First-principles data

[vdW-DF-C09] NiPt in P-6m2, +1.2% uniaxial strain along [0001]: density of states within about 0.2 eV of the Fermi level = 1.788 states/eV per atom, mean Fermi velocity = 2.430 10⁵ m/s, spin polarisation near the Fermi level = -75.86 %, largest spin moment on one atom = 0.800 μB, uniaxial stress, positive in tension = 3.790 GPa [experiment: unstrained Ni0.5Pt0.5 (alloy, Fm-3m): ordered moment 0.28 μB (for Ni, magnetic diffuse neutron scattering)]
[DFT (PBEsol)] intermetallic WMo in #65, +4.5% [100]/[001] shear strain: density of states within about 0.2 eV of the Fermi level = 0.543 states/eV per atom, energy relative to the unstrained cell = 12.81 meV/atom, shear stress = 5.864 GPa
[DFT (PBEsol)] intermetallic CaPt5 in #191, -1% biaxial strain parallel to (11-20): density of states within about 0.2 eV of the Fermi level = 0.560 states/eV per atom, energy relative to the unstrained cell = 4.181 meV/atom, mean in-plane stress, positive in tension = -3.631 GPa
[DFT (PBE)] intermetallic PdAu in #221: density of states within about 0.2 eV of the Fermi level = 0.689 states/eV per atom
[DFT (PBE)] TaSiC2 in P3m1: density of states within about 0.2 eV of the Fermi level = 0.283 states/eV per atom
[DFT (PBE)] strontium vanadium oxide SrVO3 in #221, keeping the SrMoO3 lattice: density of states within about 0.2 eV of the Fermi level = 0.409 states/eV per atom, spin polarisation near the Fermi level = 33.12 %, largest spin moment on one atom = 0.492 μB
[DFT (PBE)] A15 V3Co, +1.6% biaxial strain parallel to (001) (remark: doubtful): density of states within about 0.2 eV of the Fermi level = 0.792 states/eV per atom
[DFT (PBEsol)] fcc Pt: density of states within about 0.2 eV of the Fermi level = 1.780 states/eV per atom, mean Fermi velocity = 4.323 10⁵ m/s
[PBE+SOC] VW3 in Cmmm: density of states within about 0.2 eV of the Fermi level = 0.460 states/eV per atom
[r2SCAN meta-GGA] KGeAsCl2 in #187, external pressure of 1.5 GPa: density of states within about 0.2 eV of the Fermi level = 1.007 states/eV per atom
[DFT (PBEsol)] intermetallic MnFeCo in #107 (remark: doubtful): density of states within about 0.2 eV of the Fermi level = 1.488 states/eV per atom, mean Fermi velocity = 2.554 10⁵ m/s, spin polarisation near the Fermi level = -26.41 %, largest spin moment on one atom = 1.766 μB
[DFT (PBE)] intermetallic TiPd2Zn in #225: density of states within about 0.2 eV of the Fermi level = 0.776 states/eV per atom, mean Fermi velocity = 3.616 10⁵ m/s